Computed values

Task: estimate the DFT-r2SCAN result for Ga5N3As2 (space group C2).
Answer: median energy of the optical transitions 5.230 eV

Task: estimate the DFT-HSE06 result for TiSe (titanium(II) selenide) (space group P-6m2) (in the unit cell of ZrSe).
Answer: density of states within about 0.2 eV of the Fermi level 0.131 states/eV per atom

Q: What does MACE-MPA-0 (machine-learned potential) give for Au4Ag4Ge (space group I4/mmm)?
A: The lowest optical phonon at the zone centre (negative if imaginary) is 44.35 cm⁻¹.

Task: estimate the r2SCAN+SOC result for CaLaAl4 (space group F-43m).
Answer: density of states within about 0.2 eV of the Fermi level 0.630 states/eV per atom

Task: estimate the DFT-r2SCAN result for TiZr6Bi (space group P-3).
Answer: energy of formation -0.12 eV/atom

Q: What does HSE06@PBE give for SnGeBi4Te8 (space group Cm) (under uniaxial strain of +3% in the [010] direction) (remark: doubtful: the k-points may have missed a band edge, or a crossing of bands)?
A: The computed smallest direct gap is 0.320 eV.

Q: What does PET-MAD-S 1.6 (machine-learned potential) give for LaB4C4 (space group P-6m2) (biaxial ε∥ = +2.4%, (0001) plane)?
A: The energy relative to the unstrained cell is 21.03 meV/atom and the mean in-plane stress, positive in tension is 10.42 GPa.

Task: estimate the rev-vdW-DF2 result for Zr2NbB4 (zirconium niobium boride) (space group Immm).
Answer: density of states within about 0.2 eV of the Fermi level 0.389 states/eV per atom

Task: estimate the DD-PBE0 result for TlSrF3 (thallium strontium fluoride) (space group Pm-3m).
Answer: onset of strong absorption (10 per μm) 7.846 eV, reflectance at 589 nm 4.439 %, refractive index at 589 nm 1.534, extinction coefficient at 589 nm 0.000, refractive index at 193 nm 1.721 and extinction coefficient at 193 nm 0.000

Q: What does MACE-MPA-0 (machine-learned potential) give for Pd2Rh2SbAs (space group P4mm) (under uniaxial strain of +1% in the [110] direction)?
A: The energy relative to the unstrained cell is 0.645 meV/atom and the uniaxial stress, positive in tension is 1.193 GPa.

Task: estimate the DFT-HSE06 result for the V-Au compound VAu3 (space group Pm-3m).
Answer: computed band gap 0.00 eV

Task: estimate the DFT-PBEsol result for moganite (SiO2) (space group C2/c) (+3% shear strain between [010] and [001]).
Answer: computed band gap 5.67 eV
In the lab, unstrained SiO2 (phase not stated) shows a band gap of 9.0 eV (300 K).

Task: estimate the DFT-HSE06 result for Sr3HfFe2O9 (strontium hafnium iron oxide) (space group P4/mmm).
Answer: computed band gap 0.00 eV

Task: estimate the HISS result for the Rh-Cu-Al compound RhCu4Al5 (space group C2/m) (biaxial ε∥ = +3%, (010) plane).
Answer: density of states within about 0.2 eV of the Fermi level 0.223 states/eV per atom, energy relative to the unstrained cell 19.13 meV/atom and mean in-plane stress, positive in tension 6.578 GPa

Task: estimate the r2SCAN+rVV10 result for NbSi2O6 (space group P-31m) (+1.5% uniaxial strain along [0001]).
Answer: density of states within about 0.2 eV of the Fermi level 0.656 states/eV per atom

Task: estimate the MACE-MPA-0 (machine-learned potential) result for CdBiAsO5 (space group P-1) (+3% biaxial strain in the (001) plane, other dimensions held).
Answer: energy relative to the unstrained cell 8.996 meV/atom and mean in-plane stress, positive in tension 2.925 GPa

Q: What does r2SCAN+rVV10 give for CaZn3O4 (space group Cm) (P1 order with 46% unlike pairs) (remark: doubtful: it includes the strain energy of another functional's geometry)?
A: The energy of formation is -2.01 eV/atom.

Q: What does DFT-HSE06 give for the Hf-Fe-Al compound HfFeAl5 (space group P4/mmm) (biaxially strained by -3.6% in the (110) plane, cell otherwise fixed) (remark: doubtful: the average over energy may be far from the value at the Fermi level itself, and can even change the other way)?
A: The density of states within about 0.2 eV of the Fermi level is 0.269 states/eV per atom.

Q: What does DFT-PBEsol give for Zr2VNiGe2 (zirconium vanadium nickel germanide) (space group P-4m2)?
A: The net moment is 0.16 μB/atom.

Task: estimate the r2SCAN+D3(BJ) result for CO2 (carbon dioxide) (space group P42/mnm).
Answer: bulk modulus 9 GPa
In experiments on CO2 (I, Pa-3), the bulk modulus is 6.1 GPa.

Task: estimate the r2SCAN+D3(BJ)-ATM result for C3H9ClSi (space group P21/m) (under 2 GPa).
Answer: volume 9.3 Å³/atom
Experimentally, C3H9ClSi (P21/m) at ambient pressure has a volume of 11.72 Å³/atom (157 K, diffraction).

Q: What does OFR2 give for MoTa2Se4Te2 (space group P3m1) (remark: doubtful: it includes the strain energy of another functional's geometry)?
A: The energy of formation is -0.68 eV/atom.

Task: estimate the r2SCAN-L result for the Ba-Y-Pt compound BaYPt4 (space group F-43m).
Answer: energy of formation -0.86 eV/atom

Task: estimate the DFT-PBEsol result for LuSe2 (lutetium selenide) (space group Pmmn).
Answer: longest distance from Lu to its first shell of neighbours 2.963 Å